{"compound": "W2Mo2S7Se", "space_group": "P3m1", "system": "+2% biaxial strain in the (0001) plane, other dimensions held", "method": "HSE06@PBE", "calculated smallest direct gap [eV]": 1.340}
{"compound": "CaMn2Se3", "space_group": "P-3m1", "method": "PBE", "remark": "not the ground state", "calculated band gap [eV]": 0.00}
{"compound": "Nb6Ni6C", "space_group": "Fd-3m", "method": "PBE", "net magnetic moment [μB per atom]": 0.00}
{"compound": "hcp Cu", "space_group": "P63/mmc", "method": "GFN1-xTB (tight binding)", "bulk modulus [GPa]": 73, "observed": "Cu (fcc): bulk modulus 139 GPa (single crystal, 298 K, derived from measured single-crystal elastic constants)"}
{"compound": "Eu3Co6Ga2", "space_group": "Im-3m", "method": "PBE+U", "largest spin moment on one atom [μB]": 6.800}
{"compound": "Zr3TiO8", "space_group": "I-42m", "system": "(001) biaxial strain, ε = +2%", "method": "rigid-ion Morse (force field)", "volume [Å³ per atom]": 11.6}
{"compound": "Zn2NCl", "space_group": "R3m", "system": "+2% biaxial (0001) strain at constant perpendicular cell length", "method": "r2SCAN+rVV10", "calculated smallest direct gap [eV]": 0.328, "observed": "unstrained Zn2NCl (Pna21): band gap 3.21 eV"}
{"compound": "CdI2-type tin(IV) selenide", "system": "uniaxial [1-100] strain of -1.5%", "method": "PET-OMat-S+D3(BJ) (machine-learned potential)", "lowest optical phonon at the zone centre (negative if imaginary) [cm⁻¹]": 119.1}
{"compound": "Ru2NiSi6", "space_group": "Immm", "system": "in the Co2NiSi6 lattice", "method": "PBE", "density of states within about 0.2 eV of the Fermi level [states/eV per atom]": 0.316}
{"compound": "RuGe2", "space_group": "Cmce", "system": "(001) biaxial strain, ε = +2%", "method": "r2SCAN", "longest distance from Ge to its first shell of neighbours [Å]": 3.119, "strain normal to the (001) plane [%]": -2.671}
{"compound": "HfSiN2O", "space_group": "Cm", "method": "PBE", "mean electron effective mass [electron masses]": 1.14}
{"compound": "Ba3SrNb2O9", "space_group": "P-3m1", "system": "(0001) biaxial strain, ε = +1.5%", "method": "LDA", "hole mass (harmonic mean over directions) [m_e]": 1.594, "energy relative to the unstrained cell [meV/atom]": 3.896, "mean in-plane stress, positive in tension [GPa]": 2.733}
{"compound": "SnSSe", "system": "sheet", "method": "HSE06@PBE", "calculated smallest direct gap [eV]": 2.171}
{"compound": "V3MoO6", "space_group": "R3", "method": "LDA", "remark": "doubtful", "density of states within about 0.2 eV of the Fermi level [states/eV per atom]": 0.378, "spin polarisation near the Fermi level [%]": 13.03}
{"compound": "PdNb2Te6", "system": "sheet, -0.75% biaxial strain in its plane", "method": "r2SCAN", "work function [eV]": 4.82}
{"compound": "Cd4HgS5", "space_group": "P63mc", "method": "PW91", "remark": "doubtful: it includes the strain energy of another functional's geometry", "energy relative to the P3m1 order with 20% unlike pairs [meV/atom]": 0.328}
{"compound": "zircon-type scandium orthophosphate", "method": "HSE06", "calculated smallest direct gap [eV]": 7.065}
{"compound": "CuPt-ordered GaAlAs2", "system": "uniaxial [0001] strain of +1.5%", "method": "r2SCAN", "lowest optical phonon at the zone centre (negative if imaginary) [cm⁻¹]": 72.03}
{"compound": "Al5In3P2As2Sb4", "space_group": "Cm", "system": "(010) biaxial strain, ε = +0.8%", "method": "PBEsol", "energy relative to the unstrained cell [meV/atom]": 1.243, "mean in-plane stress, positive in tension [GPa]": 0.929}
{"compound": "MgGeC2N4", "space_group": "C2/m", "system": "in the MgSnC2N4 lattice", "method": "HSE06@PBE", "calculated smallest direct gap [eV]": 2.407}
{"compound": "ScAlN2", "space_group": "P4/mmm", "system": "(110) biaxial strain, ε = +1%", "method": "PET-OMat-S (machine-learned potential)", "energy relative to the unstrained cell [meV/atom]": 2.557, "mean in-plane stress, positive in tension [GPa]": 3.974}
{"compound": "Na4MgAu", "space_group": "I422", "method": "MACE-MPA-0 (machine-learned potential)", "volume [Å³ per atom]": 29.1}
{"compound": "tausonite (strontium titanium oxide)", "method": "HSE06", "calculated smallest direct gap [eV]": 3.641, "observed": "smallest direct gap 3.75 eV (cubic perovskite, Γ-Γ)"}
{"compound": "Zr2N2O", "space_group": "I4/mmm", "method": "PBE", "volume [Å³ per atom]": 18.1}